{"formula": "Co2Ag2Cu", "sg": "R3m", "case": "(11-20) surface, 5.3 Å film", "xc": "DFT-PBEsol", "net magnetic moment [μB/atom]": 0.71}
{"formula": "BeCd2SeTe2", "sg": "I-4m2, #119", "case": "(100) slab, 6.4-Å-thick slab", "xc": "rev-vdW-DF2", "ionization energy [eV]": 5.27}
{"formula": "Zr2Ti2C3", "sg": "C2/m, #12", "case": "(001) slab, 15.8-Å-thick slab", "xc": "DFT-HSE06", "work function [eV]": 3.39}
{"formula": "PtHg", "sg": "P4/mmm", "case": "(110) surface, 16.8 Å film", "xc": "WC", "remark": "doubtful: it includes the strain energy of another functional's geometry", "surface energy [J/m2]": 1.10}
{"formula": "AlB2-type HfB2", "case": "(10-11) slab, 14.9-Å-thick slab", "xc": "DFT-HSE06", "work function [eV]": 4.31, "measured": "HfB2 (P6/mmm): work function = 3.5 eV (thermionic emission)"}
{"formula": "Mn3Al4", "sg": "I4/mmm, #139", "case": "zinc on the manganese site (8-fold site), substitution level 1/15", "xc": "DFT-PBEsol", "substitution energy [eV]": 1.44}
{"formula": "Pb7S4Se3", "sg": "P1", "case": "As substituting for Se (site 2 of 3), 1 in 6", "xc": "DFT-r2SCAN", "remark": "doubtful", "substitution energy [eV]": 1.70}
{"formula": "Li2WO4-I", "xc": "DFT-PBEsol", "mean electronic relative permittivity": 2.815, "long-wavelength refractive index (mean over directions)": 1.678, "birefringence (extraordinary less ordinary index)": 0.002, "measured": "refractive index = 1.658 (powder, at 589 nm, in the basal plane, grain immersion)"}
{"formula": "Ti4ZnGa11", "sg": "P4mm, #99", "case": "niobium on the titanium site (site 3 of 4), 12.5% Nb-doped", "xc": "DFT-PBEsol", "density of states within about 0.4 eV of the Fermi level [states/eV per atom]": 0.304}
{"formula": "ZrNiAuAl", "sg": "P-6m2", "case": "Li substituting for Ni, 1 in 8", "xc": "DFT (LDA)", "remark": "doubtful: it includes the strain energy of another functional's geometry", "substitution energy [eV]": 0.91}
{"formula": "Mn2CoAl", "sg": "F-43m, #216", "case": "zirconium on the manganese site (next to 4 Co and 4 Mn), substitution level 1/16", "xc": "DFT-HSE06", "remark": "doubtful: the moment doesn't fit the electron count, so bands are partly filled on this k-mesh", "theoretical gap between filled and empty levels [eV]": 0.000, "net spin moment of the cell [μB]": 62.25, "largest spin moment on one atom [μB]": 3.806}
{"formula": "Hf3Zr4TiN8", "sg": "Cm, #8", "case": "neutral nitrogen-site vacancy (site 8 of 8), 48-site supercell, all Δμ = 0 relative to the elemental phases", "xc": "DFT-r2SCAN", "remark": "doubtful", "formation energy [eV]": 3.54}
{"formula": "V5Mo3", "sg": "P4/mmm", "case": "(110) surface, 10.7 Å film", "xc": "r2SCAN+rVV10", "work function [eV]": 4.82}
{"formula": "Co4InSe8", "sg": "F-43m, #216", "case": "neutral cobalt-site vacancy, cell size N_atoms = 26", "xc": "DFT-r2SCAN", "density of states within about 0.4 eV of the Fermi level [states/eV per atom]": 0.578}
{"formula": "Sc3RuGa2Al2Zn", "sg": "Amm2, #38", "xc": "DFT (LDA)", "remark": "doubtful: it includes the strain energy of another functional's geometry", "formation energy [eV/atom]": -0.59}
{"formula": "Y2NCl3", "sg": "Pbcn, #60", "case": "neutral chlorine-site vacancy (8-fold site), cell size N_atoms = 24", "xc": "DFT-HSE06", "theoretical gap between filled and empty levels [eV]": 0.000}
{"formula": "HgP2", "sg": "P-3m1", "case": "neutral P vacancy, 27-atom cell, P-rich", "xc": "HSE06+D3(BJ)", "remark": "doubtful: it includes the strain energy of another functional's geometry", "formation energy [eV]": 2.42}
{"formula": "Hf2TiO6", "sg": "P4_2/mnm, #136", "case": "(001) slab, 4.7-Å-thick slab", "xc": "HISS", "theoretical band gap [eV]": 4.03}
{"formula": "SnPt2O6", "sg": "C2/m, #12", "xc": "HSE06+D3", "mean spacing of the layers [Å]": 4.352}
{"formula": "InBiSe2", "sg": "R3m, #160", "case": "(11-20) slab, 8.4-Å-thick slab", "xc": "DFT-HSE06", "theoretical band gap [eV]": 1.73}
{"formula": "In5N2P3", "sg": "Cm, #8", "xc": "HISS", "theoretical smallest direct gap [eV]": 0.423}
{"formula": "Ru5AuGa6", "sg": "Immm, #71", "xc": "TM", "remark": "doubtful: it includes the strain energy of another functional's geometry", "formation energy [eV/atom]": -0.40}
{"formula": "BaAl4SeS6", "sg": "Pm, #6", "case": "two solute atoms near each other", "xc": "DFT-PBEsol", "interaction energy of the pair (negative for attraction) [eV]": 0.003}
{"formula": "Ca3InN3", "sg": "Cmcm, #63", "case": "(001) slab, 7.5-Å-thick slab", "xc": "vdW-DF-C09", "theoretical smallest direct gap [eV]": 0.472}